Computed values

Q: What does GGA-PBE give for Y2O3 [R-3c, rhombohedral] (+1.5% (0001) biaxial strain, out-of-plane dimension fixed)?
A: The CBM effective mass is 0.49 mₑ.

Q: What does r²SCAN give for InGaAlSb3 [P3m1]?
A: The second-order elastic constant C33 is 102.4 GPa, the second-order elastic constant C44 is 25.56 GPa, the Poisson's ratio from the Hill-averaged bulk and shear moduli is 0.261, the calculated Vickers hardness (empirical relation) is 4.383 GPa, the aggregate compressional wave velocity V_P is 4.172 km s⁻¹ and the polycrystalline shear wave velocity is 2.372 km s⁻¹.

Q: What does GGA-PBEsol give for Ag2Ge2O3 [R-3m, rhombohedral] (at a pressure of 6 GPa)?
A: The frequency of the lowest Γ-point optical mode (negative values denote imaginary frequencies) is -131.1 cm⁻¹.

Q: What does GGA-PBEsol give for TaSbO5 [P1, triclinic] (ordered, space group P1, 33% unlike pairs)?
A: The mass per unit volume is 6.578 g/cm³, the average nearest-neighbor distance ⟨d_NN⟩ is 1.935 angstrom, the unit-cell parameter a is 5.462 angstrom, the lattice parameter b is 6.768 angstrom and the c-axis lattice parameter is 8.590 angstrom.

Task: estimate the GGA-PBE result for ZrGeSiN4 [Cm, monoclinic].
Answer: calculated band gap 0.23 eV

Q: What does GGA-PBEsol give for SiGeO4 [P21/c, monoclinic] (+2.25% biaxial strain parallel to (001))?
A: The CBM effective mass is 0.33 mₑ.

Q: What does GGA-PBEsol give for SiC [P3m1, trigonal]?
A: The aggregate compressional wave velocity V_P is 12.09 km s⁻¹, the polycrystalline shear wave velocity is 7.606 km s⁻¹ and the Debye temperature from elastic constants is 1144 K.
Measurements on SiC (3-layer polytype, F-43m) find a Debye temperature of 1110 K (calorimetric, T→0 limit from published cryogenic heat capacities). Measurements on SiC (phase not stated) find a longitudinal speed of sound of 12099 m/s (ceramic) and a transverse speed of sound of 7.2 km/s (ceramic, armour-grade tile, density 3.155 g/cm3, ultrasonic).

Q: What does CHGNet 0.3.0+D3(BJ) (machine-learned potential) give for AlBNAs [P-6m2, hexagonal] (at a pressure of 0.5 GPa) (remark: doubtful: it relaxed to a cell whose proportions differ from the given one's by over 8%)?
A: The volume per atom is 16.7 Å^3/atom.

Q: What does GGA-PBE give for SiSn [P63mc, hexagonal] (+1% biaxial strain parallel to (0001)) (remark: without LO-TO splitting)?
A: The top zone-centre optical mode is 332 cm⁻¹.

Task: estimate the GGA-PBE result for Ni2Ca5Sb [I4/mcm, tetragonal].
Answer: largest atomic spin magnetic moment 0.000 Bohr magnetons

Q: What does PET-OMAD-S (machine-learned potential) give for BaCa3S [Pm-3m, cubic]?
A: The frequency of the lowest Γ-point optical mode (negative values denote imaginary frequencies) is 81.08 cm⁻¹.

Task: estimate the RPBE result for GeSn5 [P3m1, trigonal] ([0001] axis strained uniaxially by -1.5%).
Answer: calculated band gap 0.00 eV

Task: estimate the r²SCAN result for Sn4GeSi7 [Cm, monoclinic] ([010] axis strained uniaxially by +1%).
Answer: volume per atom 25.0 Å^3/atom

Task: estimate the GGA-PBE result for Y4Sb2S3 [P-43m, cubic].
Answer: volume per atom 33.9 Å^3/atom

Task: estimate the HSE06@PBE result for NaBiSeTe [P3m1].
Answer: calculated band gap 1.66 eV

Q: What does GGA-PBE give for ZnK4P2 [R-3m, rhombohedral]?
A: The CBM effective mass is 0.27 mₑ.

Q: What does rSCAN give for NbN [I41md, tetragonal]?
A: The calculated band gap is 0.46 eV.
In the lab, NbN (δ, cubic, Fm-3m) shows a band gap of 0 eV (a metal, no gap).

Q: What does HSE06@PBE give for Sr2HfZrO6 [Fm-3m]?
A: The calculated direct gap E_g,dir is 5.393 eV.

Q: What does PET-OMat-S (machine-learned potential) give for MnTiSr2O6 [P4/mmm, tetragonal] (remark: not the ground state)?
A: The volume per atom is 12.0 Å^3/atom.

Task: estimate the GGA-PBE result for cubic TiSrO3 (optimization started from an orthorhombic Pmmm cell).
Answer: volume per atom 12.2 Å^3/atom
Experiment gives it a volume of 11.91 Å³/atom (diffraction).

Q: What does GGA-PBEsol give for Cr2PAs [Pmn21, orthorhombic] ([010] axis strained uniaxially by +3%)?
A: The magnetization M is 0.33 μ_B/atom.

Task: estimate the PET-MAD-S 1.6 (machine-learned potential) result for Cu4ClI3 [Cm, monoclinic].
Answer: volume per atom 25.2 Å^3/atom

Task: estimate the MACE-MPA-0 (machine-learned potential) result for Hf2VN3 [P2/m].
Answer: frequency of the lowest Γ-point optical mode (negative values denote imaginary frequencies) 62.99 cm⁻¹

Q: What does GGA-PBEsol give for Ca3NSb [Pm-3m]?
A: The calculated direct gap E_g,dir is 0.314 eV.

Task: estimate the PET-MAD-S 1.6 (machine-learned potential) result for AlYScN3 [P3m1, trigonal].
Answer: second-order elastic constant C44 129.4 GPa

Q: What does r2SCAN+rVV10 give for MgCdHgSe3 [P3m1]?
A: The volume per atom is 27.9 Å^3/atom.

Task: estimate the r²SCAN result for WGeO4 [Pnna].
Answer: unit-cell parameter a 5.548 angstrom, lattice parameter b 11.42 angstrom, c-axis lattice parameter 4.988 angstrom, mass per unit volume 6.736 g/cm³, average nearest-neighbor distance ⟨d_NN⟩ 1.866 angstrom and smallest first-neighbour distance of tungsten 1.808 angstrom

Q: What does GGA-PBEsol give for tetragonal TiH2 (-1% biaxial strain parallel to (110))?
A: The unit-cell parameter a is 3.185 angstrom, the c-axis lattice parameter is 4.094 angstrom, the mass per unit volume is 3.991 g/cm³, the average nearest-neighbor distance ⟨d_NN⟩ is 1.893 angstrom, the smallest first-neighbour distance of hydrogen is 1.893 angstrom and the longest H–X distance (X = first-shell neighbor) is 2.279 angstrom.
Measurements on unstrained TiH2 (face-centred tetragonal, I4/mmm) find a density of 3.91 g/cm³. Measurements on unstrained TiH2 (ε, face-centred tetragonal, I4/mmm) find a = 4.44 Å (face-centred tetragonal cell, cathodically formed hydride layer).

Task: estimate the GGA-PBE result for MnSiO4 [Cmmm, orthorhombic] (+1% biaxial strain parallel to (001)).
Answer: magnetization M 0.00 μ_B/atom

Q: What does PET-OMat-S (machine-learned potential) give for Ni3PdSi8 [Cmmm, orthorhombic]?
A: The formation energy per atom is -0.30 eV atom⁻¹.

Task: estimate the MACE-MPA-0 (machine-learned potential) result for calcite-type GaBO3 [R-3c] (+2% biaxial strain in the (0001) plane).
Answer: elastic strain energy 10.21 meV/atom and mean biaxial stress (tension positive) 8.821 GPa

Q: What does PET-MAD-S 1.6 (machine-learned potential) give for Sn4As3 [R-3m, rhombohedral] ([1-100] axis strained uniaxially by +1.2%)?
A: The volume per atom is 25.7 Å^3/atom.
When unstrained Sn4As3 (R-3m) is measured, the volume is 24.76 Å³/atom (diffraction).